First-principles data

At the r2SCAN+D3(BJ) level, Ba5SSe4 (Immm) shows an orientationally averaged electronic relative permittivity ε_r,∞ of 4.682 and a mean long-wavelength refractive index of 2.164.
At the PBEsol level, NaAlSiSe4 (I-4) shows a CBM effective mass of 0.63 m₀.
According to HSE06, TiSi2C3 (P3m1) has a theoretical E_g^dir of 2.058 eV.
According to MACE-MPA-0 (machine-learned potential), CdZn6Se7 (R3m) (remark: without LO-TO splitting) has a top zone-centre optical mode of 226 cm-1.
At the TPSS level, intermetallic PtFe2Pd (P4/mmm) shows a density of electronic states g(E) within roughly 0.4 eV on either side of the Fermi level of 0.728 states/eV per atom, a spin polarization P close to the Fermi level of -53.11 % and a maximum atom-resolved spin moment of 2.966 μB.
According to PET-MAD-S 1.6 (machine-learned potential), In4As2NP (Cm) (P = 0.5 GPa) has a volume of 23.9 Å³ per atom.
In experiments on ZrTe (Pnma), the volume is 24.20 Å³/atom (293 K, diffraction). According to HSE06, MnP-type ZrTe has a volume of 24.2 Å³ per atom.
At the PBEsol level, Ir4SbAs3Te4 (Cm) shows a ΔE_f of -0.39 eV per atom.
According to r2SCAN+D4, Cs4H3Br (Pmmm) has an orientationally averaged electronic relative permittivity ε_r,∞ of 2.697 and a mean long-wavelength refractive index of 1.642.
At the LDA level, In2BiSe (R-3m) shows a ΔE_f of -0.19 eV per atom.
According to r2SCAN, CuGaCl4 (copper gallium chloride) (I-4) has a CBM effective mass of 0.52 m₀.
Experiment gives InP (P63mc) a band gap of 1.42 eV (nanostructure, 300 K, photoluminescence). According to r2SCAN0, wurtzite InP (-3% isotropic strain within the (10-10) plane) has a theoretical E_g of 2.46 eV.
According to PBEsol, Ba2CN2BrI (Cm) (P = 1.5 GPa) has a low-frequency dielectric constant of 8.6.
According to r2SCAN, Ac4N2O2BrCl (C222) has a max. Γ phonon freq. (computed cell) of 574.8 cm-1.
Experiment gives unstrained HfSiO4 (I41/amd) a highest zone-centre phonon of 1018 cm⁻¹ (Raman spectroscopy). At the r2SCAN level, scheelite-type HfSiO4 (under biaxial strain of +2.4% in the (110) plane, other dimensions fixed) (remark: without LO-TO splitting) shows a top zone-centre optical mode of 860 cm-1.
According to HSE06, Y6TeS12 (R-3) has a theoretical E_g of 0.31 eV.
According to PET-OMAD-S (machine-learned potential), Y2ZnAl (Amm2) has a ΔE_f of -0.36 eV per atom.
When unstrained CeO2 (Fm-3m) is measured, the volume is 13.19 Å³/atom (295 K, diffraction). At the LAK level, fluorite CeO2 (+0.5% isotropic strain within the (111) plane) shows a volume of 13.9 Å³ per atom.
At the r2SCAN+D3(BJ) level, Cs2SnCl3Br (I4mm) (remark: doubtful: it includes the strain energy of another functional's geometry) shows a ΔE_f of -1.83 eV per atom.
According to PBEsol, InAl3Sb2As2 (Cm) (-0.8% biaxial strain in the (010) plane) (remark: without LO-TO splitting) has a top zone-centre optical mode of 355 cm-1.
At the OFR2 level, CaS2 (Immm) shows a volume of 22.7 Å³ per atom.
At the GAM level, intermetallic MoCo8 (I4/mmm) (remark: doubtful) shows a magnetic moment per atom of 1.23 μB per atom.
At the PET-MAD-S 1.6 (machine-learned potential) level, intermetallic VNbRh6 (P4/mmm) shows a ΔE_f of -0.49 eV per atom.
According to vdW-DF3-opt1, LaBr2 (lanthanum bromide) (R3m) (-1.2% isotropic strain within the (0001) plane) has an average Fermi velocity of 1.164 10⁵ m/s, a strain energy of 1.636 meV atom⁻¹ and an average in-plane normal stress (+ tensile, − compressive) of -0.642 GPa.
According to r2SCAN+D3(BJ), In2Sb2S3Te3 (R-3m) has a lowest Γ-point phonon frequency excluding acoustic modes (imaginary reported as negative) of -64.37 cm-1.
According to r2SCAN, intermetallic CsRbLiBi (P21/m) (remark: doubtful) has an orientationally averaged electronic relative permittivity ε_r,∞ of 6.213 and a mean long-wavelength refractive index of 2.493.
At the PET-OMAD-S (machine-learned potential) level, Ta2VC3 (tantalum vanadium carbide) (P-3m1) shows a G_H of 172.6 GPa, an E_Hill of 435.0 GPa, an elastic stiffness constant C11 of 522.9 GPa, an elastic stiffness constant C12 of 173.7 GPa, an elastic stiffness constant C13 of 216.9 GPa and an elastic stiffness constant C33 of 457.6 GPa.
At the r2SCAN level, CoPdCu2N (P4/mmm) (-1.5% biaxial strain in the (001) plane) (remark: doubtful: the cells may be in different spin or electronic states, so their differences needn't come from the stated change) shows a strain energy of -6.942 meV atom⁻¹.
According to r2SCAN, Al2NP (Pmc21) (-3% biaxial strain in the (010) plane, other dimensions held) has a mean nearest-neighbour distance of 1.985 angstrom, a shortest bond length from Al to its first coordination sphere of 1.876 angstrom and a longest Al–neighbour distance in the first coordination sphere of 1.932 angstrom.
According to PBEsol, YRu2GeSi (Fmm2) has a density of electronic states g(E) within roughly 0.4 eV on either side of the Fermi level of 0.521 states/eV per atom.
According to BEEF-vdW, CuO (P42/mmc) has a density of electronic states g(E) within roughly 0.2 eV on either side of the Fermi level of 0.568 states/eV per atom, an average Fermi velocity of 2.875 10⁵ m/s, a directionally averaged bare plasma frequency of 3.478 eV, an intraband plasma energy for polarisation parallel to the basal plane of 2.902 eV, a Drude plasma energy ħω_p along the c axis of 4.410 eV and an orientation-averaged ρλ product of 12.95 10⁻¹⁶ Ω m².
According to HSE06+D3(BJ), SnNI (P4/nmm) has a ΔE_f of 0.18 eV per atom.